At the r2SCAN meta-GGA level, Sr2Ca3O5 (space group No. 12) shows a V/N of 15.1 A^3/atom.
According to r2SCAN meta-GGA, CuIn3Si2 (space group No. 1) has a formation energy with respect to competing phases of 55 meV atom⁻¹ and an electronic density of states at the Fermi level N(E_F) of 0.25 per eV per atom.
At the r2SCAN meta-GGA level, SrZrO3 (space group No. 15) shows a V/N of 17.5 A^3/atom. In the lab, SrZrO3 (Pnma) shows a volume of 13.79 Å³/atom (diffraction).
According to r2SCAN meta-GGA, SrO2 (space group P63/mmc) has a V/N of 16.6 A^3/atom. Experimentally, SrO2 (I4/mmm) has a volume of 13.76 Å³/atom (diffraction).
According to PBEsol, Reuss's bound at 300 K, Fe9BeAl17 (space group No. 107) has a PBEsol Reuss bulk modulus K_R at 300 K of 147.9 GPa.
At the r2SCAN meta-GGA level, Sr3V2MoGe3 (space group Pmma) shows a formation energy with respect to competing phases of 64 meV atom⁻¹ and an electronic density of states at the Fermi level N(E_F) of 0.47 per eV per atom.
According to r2SCAN meta-GGA, monazite-type CaSeO4 (space group P21/c) has a formation energy of -1.47 eV/atom. When CaSeO4 (phase not stated) is measured, the formation enthalpy is -265.25 kcal/mol (298 K).
According to r2SCAN+rVV10, Ru3AlSn4 (space group No. 118) (no spin) has a formation energy of -0.22 eV/atom.
According to derived from the RPA on the volume (on r2SCAN's orbitals), Mg2(BO3)(OH) (space group No. 62) has a ρ_RPA of 2.92 g/cm3.
According to r2SCAN meta-GGA, Ba3Mn2Sc2Si2O5 (space group No. 139) has a formation energy of -2.34 eV/atom.
At the r2SCAN meta-GGA level, Co4PdZn5 (space group No. 4) shows a highest magnetic moment on any atom of 1.77 Bohr magnetons, a μ_0M_s of 0.59 T, an unsigned degree of spin polarisation at E_F of 34 % and a magnetic energy difference ΔE = E_other − E_FM (lowest-energy other order) of 38 meV per magnetic atom.
According to r2SCAN meta-GGA, GdSbO3 (space group P21/m) has a crystal density of 6.85 g/cm3, a formation energy with respect to competing phases of 134 meV atom⁻¹ and a cohesive energy (E_coh) of 5.53 eV/atom.
According to r2SCAN+rVV10, TeF2 (space group No. 34) has a formation energy of -1.50 eV/atom.
According to r2SCAN meta-GGA, Re2CN3 (space group No. 4) has a bulk elastic modulus of 378 GPa.
At the HSE06 hybrid DFT level, FeIn2Te4 (space group P-3m1) shows a calculated minimum direct energy gap of 0.97 eV.
At the r2SCAN meta-GGA level, ZrCoRh2 (space group No. 123) shows a crystal density of 9.92 g/cm3, a formation energy with respect to competing phases of 48 meV atom⁻¹, a cohesive energy (E_coh) of 5.89 eV/atom and an electronic density of states at the Fermi level N(E_F) of 0.49 per eV per atom.